Computed values

G₀W₀@r2SCAN, plus r2SCAN's shift by spin-orbit coupling predicts that lithium thiogallate (LiGaS₂) [No. 33] (geometry: r2SCAN) has a theoretical E_gap of 4.89 eV. When it is measured, the band gap is 3.93 eV (300 K, optical absorption).
revPBE gives Na2Be4(B2O5)(BO3)2 [P1] a theoretical E_gap of 5.10 eV.
CAM-B3LYP gives hexagonal lanthanum oxysulfide (geometry: r2SCAN) a theoretical E_gap of 7.06 eV.
r2SCAN0 predicts that weissbergite (TlSbS2) [P-1] (on the r2SCAN+rVV10 structure) has a theoretical E_gap of 2.68 eV. In the lab, it shows a band gap of 1.56 eV (300 K, indirect, reflectivity).
rev-vdW-DF2 predicts that NaCl-type potassium hydride has a theoretical E_gap of 3.41 eV.
QSGW with the vertex predicts that CaMg₂Bi₂ [No. 164] (structure from r2SCAN with the rVV10 vdW correction) has a theoretical E_gap of 1.45 eV.
PBE0 gives Cs2Hg3I8 [Cm] (on the r2SCAN+rVV10 structure) (remark: it relaxed far from the starting structure) a theoretical E_gap of 3.28 eV.
PBE0 gives SrMg₃SiN₄ [No. 88] a theoretical E_gap of 4.51 eV. As measured, SrMg3SiN4 (I41/a) has a band gap of 3.9 eV (approximate).
PBE0 gives beta-yttrium fluoride a theoretical E_gap of 10.86 eV.
B3LYP gives spinel MnV₂O₄ a theoretical E_gap of 2.70 eV.
vdW-DF-cx predicts that PrLuSe₃ [No. 63] (remark: 4f levels left out) has a theoretical E_gap of 0.33 eV. Experiment gives it an optical gap of 1.56 eV (at an unstated temperature, by diffuse reflectance).
HSEsol predicts that strontium thiogallate (SrGa₂S₄) [No. 70] has a theoretical E_gap of 3.89 eV. When it is measured, the band gap is 4.4 eV (orthorhombic).
HSEsol predicts that cubic sodium sulfide has a theoretical E_gap of 3.47 eV.
r2SCANh predicts that Ag₂In₂GeSe₆ [No. 9] has a theoretical E_gap of 1.47 eV. In experiments on it, the optical gap is 1.55 eV (single crystal, 300 K).
r2SCAN0 gives BaDy2CuO5 [Pnma] (remark: 4f levels left out) a theoretical E_gap of 5.25 eV.
r2SCANh gives perovskite BaZrS3 [Pnma] (on the r2SCAN+rVV10 structure) a theoretical E_gap of 1.87 eV. In experiments on BaZrS3 (Pnma), the band gap is 1.81 eV (distorted perovskite, ceramic, 300 K, photoluminescence).